| Crystal | Symmetry | Case | Theory | Remark | Result | lab value |
|---|---|---|---|---|---|---|
| AlGa2N2As | I-4m2 | - | PBE+D3(BJ) | - | atomic volume 14.3 Å^3/atom | - |
| TaVO4 | No. 65 | ε = +2.4% along [001], all other strain components zero | PBE | - | net magnetic moment μ 0.33 μ_B/atom | - |
| PbCdSSe | No. 160 | - | HSE06@PBE | - | calculated lowest direct band-gap energy E_dir 1.414 eV | - |
| Sc2Ge2Se2S3 | P3m1 | +1% biaxial strain in the (0001) plane, other dimensions held | rVV10 | - | strain energy 1.730 meV per atom; average in-plane stress (σxx + σyy)/2 (tensile > 0) 1.284 GPa | - |
| monoclinic hafnium oxide | - | - | MACE-MPA-0 (machine-learned potential) | without LO-TO splitting | highest Γ-point phonon frequency 721 cm⁻¹ | highest zone-centre phonon = 773 cm⁻¹ (Raman scattering) |
| Pd2Se3S | No. 4 | under biaxial strain of -1% in the (001) plane | rev-vdW-DF2 | - | atomic volume 21.0 Å^3/atom | - |
| Ga2InBN4 | No. 156 | pressure: 12 GPa | rev-vdW-DF2 | - | conduction-band effective mass 0.22 m₀ | - |
| BaAl2HfO6 | P4/mmm | - | PBEsol | - | atomic volume 10.4 Å^3/atom | - |